Compound, Space group, experimental value, Theory, Remark, Result
La2MgMnNi8, P-4m2, -, r²SCAN, -, largest site-resolved magnetic moment 4.25 μB; Js 0.43 T; absolute spin polarisation at the Fermi level 70 %; E(lowest non-FM order) − E(FM) 34.5 meV per magnetic atom
Ba2MnTcO6, R3m, -, r²SCAN+U, -, largest site-resolved magnetic moment 2.53 μB; Js 0.00 T
LiCr4MoS8, P2/m, -, r²SCAN, -, largest site-resolved magnetic moment 2.64 μB; Js 0.00 T; E(lowest non-FM order) − E(FM) -45 meV per magnetic atom
LaFeSnH, P4/nmm, -, r²SCAN, -, largest site-resolved magnetic moment 3.00 μB; Js 0.00 T; absolute spin polarisation at the Fermi level 0.0 %; E(lowest non-FM order) − E(FM) -112 meV per magnetic atom
MnCoIrGe, F-43m, -, r²SCAN, -, largest site-resolved magnetic moment 3.48 μB; Js 1.12 T; absolute spin polarisation at the Fermi level 83 %; E(lowest non-FM order) − E(FM) 113 meV per magnetic atom
Mn3Ni4Cu2Al3, Immm, -, r²SCAN, -, largest site-resolved magnetic moment 3.65 μB; Js 1.04 T; absolute spin polarisation at the Fermi level 18 %; E(lowest non-FM order) − E(FM) 36 meV per magnetic atom
LiCoAsO4, Pc, -, PBE, -, largest site-resolved magnetic moment 2.34 μB; Js 0.37 T; E(lowest non-FM order) − E(FM) 0.9 meV per magnetic atom
Co3Ga2Sn, P-6m2, -, r²SCAN, -, largest site-resolved magnetic moment 1.52 μB; Js 0.00 T; absolute spin polarisation at the Fermi level 0.0 %; E(lowest non-FM order) − E(FM) -7 meV per magnetic atom
MgMn4Se5, P63/mmc, -, r²SCAN+rVV10, -, largest site-resolved magnetic moment 4.37 μB; Js 0.00 T; E(lowest non-FM order) − E(FM) -144 meV per magnetic atom
MoCl2, C2/m, -, r²SCAN+U+rVV10, -, largest site-resolved magnetic moment 2.82 μB; Js 0.59 T
EuHF3, P21/m, -, r²SCAN, the magnetic order is undecided, largest site-resolved magnetic moment 6.80 μB; Js 1.37 T; E(lowest non-FM order) − E(FM) 0.0 meV per magnetic atom
Ti3InO, Pm-3m, -, PBE, -, largest site-resolved magnetic moment 0.32 μB; Js 0.25 T; absolute spin polarisation at the Fermi level 22 %; E(lowest non-FM order) − E(FM) 9 meV per magnetic atom
CsFeF3, P4/mmm, "CsFeF3 (6H, P63/mmc): saturation moment per atom 0.262 μB", r²SCAN, -, largest site-resolved magnetic moment 3.44 μB; Js 0.00 T; E(lowest non-FM order) − E(FM) -55 meV per magnetic atom
Co2Ga, P63/mmc, -, PBE, -, largest site-resolved magnetic moment 1.41 μB; Js 0.67 T; absolute spin polarisation at the Fermi level 76 %; E(lowest non-FM order) − E(FM) 12 meV per magnetic atom
YMnAl, P-62m, -, r²SCAN, -, largest site-resolved magnetic moment 4.10 μB; Js 0.28 T; absolute spin polarisation at the Fermi level 31 %; E(lowest non-FM order) − E(FM) -159.2 meV per magnetic atom
Mn(OH)F, Pmn21, -, r²SCAN+U, -, largest site-resolved magnetic moment 4.26 μB; Js 0.00 T; E(lowest non-FM order) − E(FM) -25 meV per magnetic atom
KCo2O4, I-4, -, r²SCAN+U, -, largest site-resolved magnetic moment 2.87 μB; Js 0.10 T; E(lowest non-FM order) − E(FM) -452.4 meV per magnetic atom
FeP2O7, P21, -, r²SCAN+U, -, largest site-resolved magnetic moment 4.05 μB; Js 0.00 T; E(lowest non-FM order) − E(FM) -26 meV per magnetic atom
CoFeVO4, Cm, -, r²SCAN, -, largest site-resolved magnetic moment 3.70 μB; Js 0.00 T; E(lowest non-FM order) − E(FM) -156 meV per magnetic atom
RbIrF7, R3, -, r²SCAN, -, largest site-resolved magnetic moment 1.10 μB; Js 0.23 T; E(lowest non-FM order) − E(FM) 1 meV per magnetic atom
VBr2, Pnn2, -, r²SCAN+rVV10, -, largest site-resolved magnetic moment 2.55 μB; Js 0.00 T; E(lowest non-FM order) − E(FM) -105 meV per magnetic atom
Li2Co(PO4)F, Pnma, -, r²SCAN+U+rVV10, -, largest site-resolved magnetic moment 2.61 μB; Js 0.00 T; E(lowest non-FM order) − E(FM) -5 meV per magnetic atom
FeCl2, R-3, "FeCl2 (hexagonal, R-3m): ordered moment 4.4 μB (for Fe, neutron diffraction); FeCl2 (phase not stated): saturation magnetisation 0.758 T (single crystal, along c, 1.3 K, field-induced saturation of a metamagnet)", PBE, -, largest site-resolved magnetic moment 3.37 μB; Js 0.22 T; E(lowest non-FM order) − E(FM) -60 meV per magnetic atom
SrNi2F6, I-42m, -, r²SCAN+U, -, largest site-resolved magnetic moment 1.73 μB; Js 0.00 T; E(lowest non-FM order) − E(FM) -62 meV per magnetic atom
Li4Ni3Fe4O11, Cm, -, r²SCAN+U, -, largest site-resolved magnetic moment 3.94 μB; Js 0.00 T; E(lowest non-FM order) − E(FM) -144 meV per magnetic atom
Tl2CuBeF6, P-1, -, r²SCAN, -, largest site-resolved magnetic moment 0.76 μB; Js 0.08 T; E(lowest non-FM order) − E(FM) 0.0 meV per magnetic atom
orthorhombic LuMnO3, -, "ordered moment 3.37 μB (for Mn, 8 K, neutron powder diffraction)", r²SCAN+U, -, largest site-resolved magnetic moment 3.34 μB; Js 0.85 T; E(lowest non-FM order) − E(FM) 5 meV per magnetic atom
FeCo2B3, Pnma, -, r²SCAN, the magnetic order is undecided, largest site-resolved magnetic moment 1.56 μB; Js 0.31 T; absolute spin polarisation at the Fermi level 46 %; E(lowest non-FM order) − E(FM) 2 meV per magnetic atom
Na3Mn2Cl8, C2/c, -, HSE06, -, largest site-resolved magnetic moment 4.41 μB; Js 0.00 T; E(lowest non-FM order) − E(FM) -11 meV per magnetic atom
MnZnSn, P4/nmm, -, r²SCAN, -, largest site-resolved magnetic moment 3.67 μB; Js 0.00 T; absolute spin polarisation at the Fermi level 0.0 %; E(lowest non-FM order) − E(FM) -13 meV per magnetic atom
Co2O3, C2/m, -, r²SCAN, -, largest site-resolved magnetic moment 2.54 μB; Js 0.00 T; E(lowest non-FM order) − E(FM) -200 meV per magnetic atom
Co3Pt, Pmm2, Co3Pt (phase not stated): saturation magnetisation 1.382 T, r²SCAN, -, largest site-resolved magnetic moment 2.08 μB; Js 1.46 T; absolute spin polarisation at the Fermi level 60 %; E(lowest non-FM order) − E(FM) 101.4 meV per magnetic atom